When Fe (Im-3m) (no spin) is calculated with DFT (r2SCAN), the average volume per atom is 10.2 Å^3/atom. In the lab, Fe (Im-3m) shows a volume of 11.76 Å³/atom (298 K, diffraction).

When Ni(OH)3·H2O (Pc) is calculated with r2SCAN+U+rVV10, the average volume per atom is 6.4 Å^3/atom.